Simulation summary

TM run on AgRuRh2Co2 [Pm], 2 + 2 superlattice finished: net magnetization = 0.8 μ_B/atom
HSEsol run on PtIrSi₂ [Pmc2₁, #26], superlattice, 3/3 stacking finished: volume per atom = 14 Å3/atom
RPA@r2SCAN run on PdCoB₂ [Pmc2₁, #26], superlattice, 1/1 stacking (remark: doubtful: it includes the strain energy of another functional's geometry) finished: enthalpy of formation = 0.0 eV per atom
r2SCAN+D3(BJ) run on MnS₂ [P6₃/mmc, #194] (remark: doubtful: it relaxed to a cell whose proportions differ from the given one's by over 8%) finished: calculated VBM–CBM gap = 0.0 eV; vs expt.: MnS2 (Pa-3): band gap 2.0 eV (approximate value quoted from Zhou et al.)